First-principles data

crystal, space group, case, method, remark, result, measured
trigonal Ba5Ta4O15, P-3m1, "Gd_Ba (site 1 of 3), 1 in every 5 substituted", GGA-PBEsol, doubtful, M_tot per cell 6.581 μB; largest local spin magnetic moment μ_spin 6.684 μB, -
monoclinic CaMoO4, C2/m, "Lu_Ca (site 1 of 2), 1 in every 4 substituted", DD-r2SCANH, -, theoretical maximum gap around the Fermi energy 3.922 eV; theoretical energy gap between occupied and unoccupied states 1.710 eV; M_tot per cell 1 μB; largest local spin magnetic moment μ_spin 0.469 μB, "undoped CaMoO4 (tetragonal scheelite, I41/a): band gap = 3.79 eV (powder, UV-vis diffuse reflectance)"
YSc5S6, C2/m, "neutral Y-on-Sc antisite (site 2 of 3), 36-atom cell, from the pure elements", HSE, doubtful: it includes the strain energy of another functional's geometry, formation energy -0.3 eV, -
orthorhombic Sr4Pt3Ga, Pmm2, "neutral V_Sr (next to 2 Ga and 5 Pt), 32-atom cell, μ_i = μ_i(pure element)", PET-OMat-S (machine-learned potential), -, formation energy 1.8 eV, -
tetragonal ScAsTe, P4/nmm, "P_As, 1 in every 8 substituted", r2SCAN+SOC, -, N(E) within ~0.4 eV of E_F 0.308 states/eV per atom, -
tetragonal SnGe6Si, I-4, "Ga_Ge (site 3 of 3), 1 in every 24 substituted", MS0, -, theoretical maximum gap around the Fermi energy 0.348 eV; theoretical energy gap between occupied and unoccupied states 0.000 eV, -
tetragonal double perovskite Sr2ZnWO6(100) slab, -, 8.3 Å thick film, LDA, -, theoretical energy band gap 2.3 eV, -
HgTe, F-43m, "Mn substituting for Hg, 1 in 16", r²SCAN, -, M_tot per cell 4.926 μB; largest local spin magnetic moment μ_spin 4.484 μB, -